1. NiFePBr, 2D form, -0.8% in-plane uniaxial strain perpendicular to the shortest lattice vector: PET-OMat-S (machine-learned potential) (remark: without LO-TO splitting) highest-frequency Γ mode without LO–TO splitting 373 cm^-1
2. α-AgSbS₂ (C2/c), uniaxial strain ∥ [001]: +1.5%: PBE V/N 24.8 A^3/atom; vs expt.: unstrained AgSbS2 (C2/c): volume 23.17 Å³/atom (diffraction)
3. CdHgSe₂ (P3m1): PBEsol ρ_calc 6.859 g/cm³, average nearest-neighbor distance 2.642 Å, length of lattice vector a 4.322 Å, length of lattice vector c 7.049 Å, mean bond length between the Se site and its 4 nearest neighbours 2.646 Å
4. YGa4N5 (Immm): PBE V/N 10.9 A^3/atom
5. Pt2HgSe3 (P-3m1): PBE (remark: doubtful: it includes the strain energy of another functional's geometry) enthalpy of formation -0.36 eV/atom
6. WC (P6₃mc), in the WN lattice: PBE (remark: doubtful) average DOS within approximately ±0.2 eV of the Fermi level 0.234 states/eV per atom
7. SnHgSe₂, 2D form: r2SCAN (remark: doubtful) EA 4.21 eV
8. InGaAsP (Cm), ε_biax = -1% in the (010) plane: HSE06@PBE computed band gap Eg 0.89 eV